Computed values

## cubic Al₃Rh in Pm3̄m
PBEsol results
Drude plasma energy (mean over directions): 5.679 eV
resistivity times mean free path, ρλ (mean over directions): 12.32 10⁻¹⁶ Ω m²
Poisson's ratio (Hill average): 0.341
longitudinal speed of sound in a polycrystal: 6.353 km/s
transverse speed of sound in a polycrystal: 3.119 km/s
elastic Debye temperature: 430.8 K

## alpha-titanium in P6₃/mmc, (0001) in-plane biaxial strain of +3%, no out-of-plane cell relaxation
PW91 results
resistivity times mean free path, ρλ (in the basal plane): 12.12 10⁻¹⁶ Ω m²
resistivity times mean free path, ρλ (along c): 11.30 10⁻¹⁶ Ω m²
energy relative to the unstrained cell: 20.72 meV/atom
mean in-plane stress, positive in tension: 6.818 GPa

## Ag3Rh in P-6m2
PBEsol results
density: 11.23 g/cm³
mean distance to the nearest neighbour: 2.783 Å
lattice constant a: 2.783 Å
lattice constant c: 9.405 Å
mean distance from the Ag site to its 12 nearest neighbours: 2.822 Å

## hexagonal magnesium diboride, +1.6% strain along the [0001] axis, no transverse cell relaxation
r²SCAN results
computed band gap: 0.00 eV
measured: unstrained MgB2 (P6/mmm): band gap 0 eV (a metal, no gap)

## β-tin in I4₁/amd, biaxially strained by +0.8% in the (001) plane
r²SCAN results
density of states within about 0.2 eV of the Fermi level: 0.450 states/eV per atom
mean Fermi velocity: 13.37 10⁵ m/s
Drude plasma energy (mean over directions): 9.032 eV
Drude plasma energy (in the basal plane): 9.285 eV
Drude plasma energy (along c): 8.503 eV
resistivity times mean free path, ρλ (mean over directions): 8.673 10⁻¹⁶ Ω m²

## double perovskite cesium silver indium bromide, keeping the Cs₂AgBiBr₆ lattice
revTPSS results
computed smallest direct gap: 0.499 eV
measured: unstrained Cs2AgInBr6 (Fm-3m): optical gap 2.36 eV (powder, diffuse reflectance)

## gamma-copper(I) bromide
PBEsol results
shear modulus (Hill average): 12.52 GPa
Young's modulus (Hill average): 34.91 GPa
elastic constant C11: 64.06 GPa
elastic constant C12: 50.12 GPa
elastic constant C44: 18.53 GPa
measured: C11 43.5 GPa, C12 34.9 GPa, C44 14.7 GPa

## tetragonal PbCdS₂ in P4̄m2
rev-vdW-DF2 results
hole mass (harmonic mean over directions): 0.811 m_e

## B2 AlSc in Pm3̄m
PBE results
density of states within about 0.2 eV of the Fermi level: 0.416 states/eV per atom
mean Fermi velocity: 4.567 10⁵ m/s
Drude plasma energy (mean over directions): 3.511 eV
resistivity times mean free path, ρλ (mean over directions): 19.84 10⁻¹⁶ Ω m²

## LiZnP in F-43m
B3LYP results
computed smallest direct gap: 2.908 eV

## Ag2AlInTe4 in I-4
PBEsol results
density: 5.732 g/cm³
mean distance to the nearest neighbour: 2.686 Å
lattice constant a: 6.357 Å
lattice constant c: 12.45 Å
mean distance from In to its 4 nearest neighbours: 2.807 Å
mean distance from Al to its 4 nearest neighbours: 2.638 Å

## half-Heusler CoNbSb
PET-OMAD-S (machine-learned potential) results
longitudinal speed of sound in a polycrystal: 4.956 km/s
transverse speed of sound in a polycrystal: 2.309 km/s
elastic Debye temperature: 300.2 K